DFT results

Q: What does PBEsol+D3(BJ) give for CaZn2P2 (P-3m1) (+2% biaxial strain in the (0001) plane)?
A: The volume is 18.3 Å³ per atom.
Experimentally, unstrained CaZn2P2 (P-3m1) has a volume of 19.31 Å³/atom (diffraction).

Q: What does PBE+D3(BJ) give for In5Ga3Se6S2 (P3m1) (-1.6% uniaxial strain along [0001])?
A: The mean transverse strain is 0.215 %.

Q: What does GGA-PBEsol give for Si2CGe (Pmm2)?
A: The density of states within about 0.2 eV of the Fermi level is 0.127 states/eV per atom.

Task: estimate the r²SCAN result for the niobium tungsten oxide Nb3WO8 (Cmmm, #65) (ε_biax = +2% in the (010) plane).
Answer: volume 12.0 Å³ per atom

Task: estimate the GGA-PBE result for Ag2Cu3NiSn2 intermetallic (Pm, #6) (uniaxial [010] strain of -1.5%).
Answer: density of states within about 0.2 eV of the Fermi level 0.407 states/eV per atom, energy relative to the unstrained cell 0.774 meV/atom and uniaxial stress, positive in tension -1.075 GPa

Task: estimate the GGA-PBEsol result for KAsCO (R3m, #160) (remark: without LO-TO splitting).
Answer: top optical phonon 1744 cm⁻¹

Q: What does r2SCAN+D4 give for wurtzite MgO (P63mc) (+1.8% shear strain between [1-100] and [0001])?
A: The lowest optical phonon at the zone centre (negative if imaginary) is 198.5 cm⁻¹, the mean electronic relative permittivity is 2.817 and the long-wavelength refractive index (mean over directions) is 1.679.
Experiment gives unstrained MgO (Fm-3m) a refractive index of 1.7366 (at 589 nm, isotropic). Experiment gives unstrained MgO (NaCl type, Fm-3m) an electronic permittivity of 3.

Task: estimate the GGA-PBE result for Tl6NbAsSe8 (P-43m, #215).
Answer: volume 32.4 Å³ per atom